Computed values

TlZr2BBr2 (P-3m1, no. 164) by r²SCAN -> magnetic moment 0.0 μB/atom
(001)-oriented orthorhombic dicalcium silicide surface by r2SCAN+rVV10 -> surface energy 0.8 J/m2
(100)-oriented K2BiTaO6 surface (Fm-3m, no. 225) by r2SCAN+rVV10 (remark: may be polar) -> surface energy 1.1 J/m2
Cu2ZrGeS4 (Cm, no. 8) by r²SCAN -> volume 19 Å³/atom
WSeBr (F-43m, no. 216) by HSE06+D3 -> magnetic moment 0.0 μB/atom
Sm2Bi4O9 (P2/m, no. 10) by r²SCAN (remark: 4f moments left out) -> magnetic moment 0.0 μB/atom
SiO2: α-quartz with 1 F, 2 Ge and 2 O added, and 2 Si removed, in charge state −1, structure 2b88a0 by PBEsol -> energy from the start -1.18 eV
cubic zirconia by r2SCAN+rVV10 -> density 6.25 g/cm³, energy above competing phases 46 meV/atom, cohesive energy 7.65 eV/atom [lab value: density 5.89 g/cm³ (cubic, single crystal, synthetic gem cubic zirconia); ZrO2 (phase not stated): cohesive energy 7.573 eV per atom (heats of formation)]
Ba2ZnPN (C2/m) by r2SCAN+rVV10 -> theoretical band gap 0.7 eV
(101)-oriented Y2BiO2 surface (I4/mmm, no. 139) by r²SCAN -> surface energy 0.8 J/m2
Au Σ11(113) with Hf by PBE -> boundary energy 0.033 J/m², work of separation 1.77 J/m², segregation energy of the least bound solute -0.250 eV, boundary expansion 0.562 Å
ordered W0.75Mo0.25C (Imm2, no. 44) by r²SCAN -> density 13.89 g/cm³, energy above competing phases 1 meV/atom, cohesive energy 7.67 eV/atom, states at Fermi level 0.15 per eV per atom
Li2SrSnS4 (I-42m, no. 121) by r2SCAN+rVV10 -> density 3.28 g/cm³, energy above competing phases -15 meV/atom, cohesive energy 4.06 eV/atom [lab value: density 3.296 g/cm³ (tetragonal, calculated from X-ray cell)]
PrNiSb (P6_3/mmc, no. 194) by r²SCAN -> formation energy -0.9 eV/atom
potassium zirconate (K2ZrO3) (C2/m, no. 12) by a hybrid's calculation of manganese's light (HSE06 ΔSCF on r2SCAN+U's structure, scaled to measurement) -> energy of Mn⁴⁺'s ²E line 1.95 eV
MgIr5In2B2 (P4/mbm, no. 127) by r²SCAN -> volume 14 Å³/atom
aluminum-doped 4H-SiC with a doping concentration of 10^20.4 cm⁻³, grown at 1350 °C, an anion share of 1 and a hydrogen pressure of 10^−1 bar by r2SCAN (remark: hydrogen from H2 or its compound with the anion, whichever gives it the lower chemical potential) -> log10 of the holes per cm³ 20.40, acceptor level 0.160 eV, log10 of the compensating charge per cm³ 16.42, supersaturation 0.525 eV
NaTaTe2 (P31m, no. 157) by r2SCAN+rVV10 -> formation energy -0.6 eV/atom
RbLuW2O8 (P-3m1, no. 164) by DD-r2SCANH with spin-orbit coupling -> excess of the least direct gap over the band gap by DD-r2SCANH 0.09 eV
(112)-oriented Ir2B2O surface (I4/mmm, no. 139) by PBE -> work function 4.7 eV
CaAcNi4 (P63mc) by r²SCAN -> volume 16 Å³/atom
ThHfSi (I4/mmm, no. 139) by r²SCAN -> density 10.31 g/cm³, cohesive energy 6.23 eV/atom, states at Fermi level 1.067 per eV per atom
Ir(111) with a lattice strain of +0.4% by PBE -> d-band centre -2.37 eV, lowest exchange energy with the second layer 0.00 eV, height of OH above the scaling line 0.04 eV, overpotential of oxygen reduction 1.13 V, overpotential of hydrogen evolution 0.36 V
ScO(OH) (Cmc21) by DD-r2SCANH -> excess of the least direct gap over the band gap by DD-r2SCANH 0.00 eV
LuYV2O8 (I-4m2) by r²SCAN -> magnetic moment 0.0 μB/atom
Si: the Si(001) surface with 1 Br, 1 P and 1 Si added, structure 03828a by r²SCAN -> energy from the start -0.51 eV
HfMo2Ga4 (I4/mmm, no. 139), interstitial H by r²SCAN -> binding energy of one added H atom -0.77 eV, volume that one added H atom takes up 3.3 Å³, change of the cell's net moment with one H atom added 0.00 μB
CaAu (Cmcm, no. 63) by PBE -> magnetic moment 0.0 μB/atom
NbMo3ReSn (Cmcm) by r²SCAN -> formation energy 0.0 eV/atom
thallium(III) chloride (TlCl3) (C2/m, no. 12) by r2SCAN+rVV10 -> magnetic moment 0.0 μB/atom
HgInAs2 (I-42d, no. 122) by PBE -> density 6.57 g/cm³, energy above competing phases 171 meV/atom, cohesive energy 2.06 eV/atom, states at Fermi level 0.66 per eV per atom
(0001)-oriented MgMo2CN2 surface (P6_3/mmc, no. 194) by PET-MAD -> adsorption energy of whole CH4 by a learned potential, which relaxed the structures -0.15 eV, energy of CH4's fragments side by side by a learned potential, which relaxed the structures -1.09 eV